DFT results

[GGA-PBE] NaMnH3 [Pm-3m, No. 221] (remark: not the ground state): theoretical Eg = 0.35 eV
[revPBE+D3] InGaN2 [R3m, No. 160]: theoretical Eg = 0.24 eV [experimental value: In0.5Ga0.5N (alloy, wurtzite, P63mc): band gap 1.75 eV (film, 295 K, optical absorption)]
[r²SCAN] GaAlAsSb [R3m, No. 160], +2% biaxial strain in the (0001) plane: theoretical Eg = 0.61 eV
[HSE] ScGaO3 [P6_3/mmc, No. 194], +2.4% biaxial strain in the (11-20) plane, other dimensions held: theoretical Eg = 4.34 eV
[GGA-PBE] MnOsPtGa [R3m], +1.5% uniaxial strain along [0001]: theoretical Eg = 0.00 eV
[PBE0@PBE] corundum-type indium(III) oxide: theoretical Eg = 3.11 eV [experimental value: band gap 3.0 eV (corundum type, approximate)]
[GGA-PBEsol] Cu6SeS5 [Cm, No. 8]: theoretical Eg = 0.00 eV
[PBE+D3] SnSi4C5 [R3m, No. 160], -1% biaxial strain in the (0001) plane: theoretical Eg = 0.94 eV
[optB86b-vdW] Ga3N2As [P3m1]: theoretical Eg = 0.00 eV
[GGA-PBE] Ba3WS6 [Fm-3m, No. 225], at 6 GPa (remark: doubtful: the gap is so narrow that the bands may be crossed or inverted): theoretical Eg = 0.02 eV
[HSE] OsRuAl4 [C2/m, No. 12]: theoretical Eg = 0.77 eV
[PBE0@PBE] Zr2As3PS12 [Pm, No. 6], +2.25% shear strain between [001] and [010]: theoretical Eg = 2.58 eV
[GGA-PBEsol] Bi2BrICl4, 2D sheet: theoretical Eg = 3.01 eV
[GW (G₀W₀@PBE)] In3AlAs4 [Cm]: theoretical Eg = 0.99 eV
[HSE] HfTiS4 [P2/m, No. 10], +0.75% shear strain between [010] and [001]: theoretical Eg = 0.79 eV
[r²SCAN] SbGaS2Te [Imm2, No. 44], at 4 GPa (remark: doubtful: the gap is so narrow that the bands may be crossed or inverted): theoretical Eg = 0.10 eV
[PW91] Li5AgO2S [P4/mmm, No. 123], +1.5% uniaxial strain along [100]: theoretical Eg = 2.49 eV
[HSEsol] Pb2SnTiSe6 [Pmm2, No. 25]: theoretical Eg = 0.00 eV
[r²SCAN+rVV10] zirconium tetrachloride (ZrCl4) [P2/c, No. 13]: theoretical Eg = 3.97 eV
[GGA-PBEsol] CaCNSb [R3m, No. 160]: theoretical Eg = 0.24 eV
[HSE06@PBE] Ba2PbGeF12 [C2/m], -3% uniaxial strain along [010]: theoretical Eg = 5.52 eV
[WC] Ga5PAs4 [I-4, No. 82], +1.5% biaxial strain in the (001) plane: theoretical Eg = 0.36 eV [experimental value: GaP0.2As0.8 (alloy, F-43m): band gap 1.67 eV (polycrystal, 1e+17 carriers per cm³, 300 K, direct, electroreflectance)]
[rev-vdW-DF2] Hf3Te4 [R-3m, No. 166], -1.5% biaxial strain in the (0001) plane: theoretical Eg = 0.00 eV
[LAK] IrCoGeSi [P21], -3% biaxial strain in the (001) plane: theoretical Eg = 0.00 eV